Calculated properties

According to PBE, the (11-20) surface of ordered AlP0.5As0.5 (#156) (11.8-Å-thick slab) (remark: doubtful: it includes the strain energy of another functional's geometry) has a surface energy γ of 0.72 J/m².

According to r2SCAN, Si substituting for As (next to 2 Al and 2 In) in In2AlAs3 (I-4m2) (1 in 15) has a lattice parameter along the a axis of 4.211 angstrom, a cell length c of 17.91 angstrom, an avg. dopant–NN distance (4 neighbors) of 2.512 angstrom and a relative change in mean atomic volume of 0.073 %.

According to WC, Ba2CaPbZr4O12 (I4/mmm) (remark: doubtful) has a hole effective mass m_h* harmonically averaged over directions of 1.305 mₑ.

According to PBEsol, the (100) surface of Ca2 Sb1 (#139) (4.7-Å-thick slab) has a calculated VBM–CBM gap of 0.40 eV.

According to r2SCAN, Hf1 O3 S1 Zr1 (#25) has a calculated largest energy gap near the Fermi level of 2.469 eV and a calculated highest occupied to lowest unoccupied eigenvalue gap of 2.469 eV.

At the PBE level, delafossite CuInO2 (R-3m) shows a lattice parameter along the a axis of 3.360 angstrom, a cell length c of 17.47 angstrom, a density ρ of 6.138 g/cm³, a mean distance to the closest neighbouring atom of 1.938 angstrom and a shortest interatomic distance of 1.846 angstrom. Experiment gives it a = 3.292, c = 17.388 Å (delafossite).

At the AM05 level, Y2Hf2Zr3Ti (Fmm2) shows a ΔH_f of 0.12 eV atom⁻¹.

According to MEAM (force field), Cu1 Pt1 (#166) has a cell volume per atom of 13.7 A^3/atom.

According to PBEsol, Mg1 P4 Rh6 (#187) has an electronic DOS in a window of about ±0.4 eV centered on the Fermi energy of 0.438 states/eV per atom.

At the LDA level, the (11-20) surface of Mg1 Te3 Zn2 (#156) (4.4-Å-thick slab) (remark: doubtful: it includes the strain energy of another functional's geometry) shows a surface energy γ of 0.35 J/m².

According to r2SCAN+D3(BJ), the (0001) surface of α-quartz SiO2 (P3221) (9.1 Å film) has a calculated VBM–CBM gap of 4.31 eV. When bulk SiO2 (quartz, P3121) is measured, the band gap is 9.0 eV (approximate).

According to PBEsol, a neutral As-on-Al antisite (site 4 of 4) in Ga2Al4PAs5 (Cm) (36-atom cell) has an average outward movement of the atoms coordinating the defect site of 0.128 angstrom and a maximum host-atom displacement of 0.132 angstrom.

According to PBEsol, W substituting for Nb in NbMoB4 (P6/mmm) (1 in 4) has an electronic DOS in a window of about ±0.4 eV centered on the Fermi energy of 0.411 states/eV per atom.

At the optB88-vdW level, C1 Hf2 N3 Ti2 (#166) shows an electronic DOS in a window of about ±0.4 eV centered on the Fermi energy of 0.298 states/eV per atom.

At the PET-OMAD-S (machine-learned potential) level, ordered Ta0.5Nb0.5N (#26) shows a cell volume per atom of 12.7 A^3/atom.

According to rev-vdW-DF2, ordered GeSe0.5Te0.5 (#11) has a calculated smallest direct gap of 0.358 eV.

At the LDA level, MnP-type NiGe shows a cell volume per atom of 12.7 A^3/atom. In the lab, it shows a volume of 13.40 Å³/atom (diffraction).

At the PBE level, S substituting for I (3-fold site) in SrI2 (Pnma) (1 in 16) shows a lattice parameter along the a axis of 12.61 angstrom, a lattice parameter b of 4.982 angstrom, a cell length c of 8.490 angstrom, an avg. dopant–NN distance (3 neighbors) of 3.009 angstrom and a relative change in mean atomic volume of -1.011 %.

According to r2SCAN+D3(BJ), hexagonal diamond Sn (remark: doubtful) has an electronic DOS in a window of about ±0.2 eV centered on the Fermi energy of 0.029 states/eV per atom.

According to MACE-MPA-0 (machine-learned potential), Bi1 Ga1 I1 In1 (#186) has a ΔH_f of -0.12 eV atom⁻¹.

According to PBEsol, Bi2 Pt1 (#139) has a lattice parameter along the a axis of 3.391 angstrom, a cell length c of 12.66 angstrom, a density ρ of 13.98 g/cm³, a mean distance to the closest neighbouring atom of 2.956 angstrom and a shortest interatomic distance of 2.956 angstrom. In the lab, Bi2 Pt1 (pyrite, Pa-3) shows a density of 13.526 g/cm³ (298 K).

According to PBEsol, the (100) surface of tetragonal BaNi2As2 (8.3-Å-thick slab) (remark: doubtful: it includes the strain energy of another functional's geometry) has a surface energy γ of 0.80 J/m².

According to PBEsol, the (101) surface of CuAl2-type FeSn2 (4.1-Å-thick slab) (remark: not the ground state) has a magnetization M of 0.72 μB per atom.

According to rev-vdW-DF2, Al_Si in ordered Sn0.125Ge0.75Si0.125 (#156) (substituted fraction x = 1/4) (remark: doubtful: it includes the strain energy of another functional's geometry) has an energy of substitution of -0.16 eV.

At the HSE06 level, Ba1 O6 Sn1 Sr1 Zr1 (#216) (remark: doubtful: it includes the strain energy of another functional's geometry) shows a Ba2ZrSnO6–Sr2ZrSnO6 mixing energy (Fm-3m endmembers as reference) of 3.894 meV atom⁻¹.

According to HSE06, Nb4 Se8 V1 (#194) has a maximum atom-resolved spin moment of 1.944 μ_B.

At the HSE06@PBE level, the (10-10) surface of h-MgO (12.1-Å-thick slab) shows an electron affinity of 1.88 eV. Measurements on MgO (Fm-3m) find an electron affinity of 0.85 eV.

At the PBE level, H_O (next to 1 Mo) in ordered W0.5Mo0.5O3 (#85) (substituted fraction x = 1/24) (remark: doubtful: the cells may differ in a second way, such as a distortion that only some of them made, so their differences needn't come from the stated change) shows an energy of substitution of 2.92 eV.

At the PBE+D3(BJ) level, Br_I^{0} (site 1 of 3) in ordered BiBr0.5I2.5 (#8) (24-atom supercell) shows an average outward movement of the atoms coordinating the defect site of -0.021 angstrom and a maximum host-atom displacement of 0.084 angstrom.

At the r2SCAN level, a freestanding sheet of Al8 S3 Se1 Te4 shows a calculated VBM–CBM gap of 1.58 eV.

According to PBEsol, Hg3 Se2 Te5 Zn4 (#8) has a lattice parameter along the a axis of 7.516 angstrom, a lattice parameter b of 4.339 angstrom and a cell length c of 25.08 angstrom.

At the PBEsol level, Sb substituting for Se (site 2 of 3) in Cu2SSe (P3m1) (11.1% Sb) shows an electronic DOS in a window of about ±0.4 eV centered on the Fermi energy of 0.334 states/eV per atom.